Calculated properties

Ti2GaN [P63/mmc] / PBEsol / E_form -1.35 eV atom⁻¹
B₂NP [No. 156], +1% (101̄0) biaxial strain / HSE06 / calculated band-gap energy 1.05 eV
BaZrF6 [Cmme] / PBEsol / minimum optical phonon frequency ω_min at the Γ point (imaginary modes negative) 29.26 1/cm
full-Heusler VFe₂Si, at p = 7.5 GPa / OFR2 / average volume per atom 10.5 A^3/atom [experiment: VFe2Si (Fm-3m) at ambient pressure: volume 11.15 Å³/atom (diffraction)]
Mg₃Zn₂O₅ [No. 139], at p = 3 GPa / PET-OMat-S (machine-learned potential) / Tr(κL)/3 at 300 K 11.32 W/mK / κL (⊥ c, 300 K) 12.56 W/mK / orientation-averaged phonon thermal conductivity at 300 K for isotopically pure material 11.55 W/mK
β-Ga2O3 [C2/m], -2.4% uniaxial strain along [100] / r2SCAN / average volume per atom 10.5 A^3/atom [experiment: unstrained Ga2O3 (C2/m): volume 10.44 Å³/atom (273 K, diffraction)]
rock-salt magnesium telluride, +1.5% biaxial (001) strain at constant perpendicular cell length / r²SCANh / calculated smallest direct gap 3.163 eV [experiment: unstrained MgTe (F-43m): band gap 3.5 eV (quoted in the Experimental column of Table 1)]
CrMo₃Ru₂ [No. 166] / PBEsol / longitudinal sound velocity vl (polycrystalline) 6.331 km s⁻¹ / polycrystalline transverse sound velocity 3.294 km s⁻¹ / Debye temperature from elastic constants 451.3 K
BaSrZnO2Br2 [Cm] / r2SCAN / mean Ba–neighbor distance (3 nearest neighbors) 2.590 Å / mean Sr–neighbor distance (3 nearest neighbors) 2.458 Å
HfSnPt₃Se₁₀ [No. 156], at p = 1.5 GPa / r²SCAN+D3(BJ) (remark: doubtful: two programs disagree under rVV10) / c lattice constant 27.21 Å
ScZrN [No. 187] / HSE06 / E_form -1.33 eV atom⁻¹
Cu₂ZnGeTe₃Se [No. 1] / SevenNet-l3i5 (machine-learned potential) / E_form -0.24 eV atom⁻¹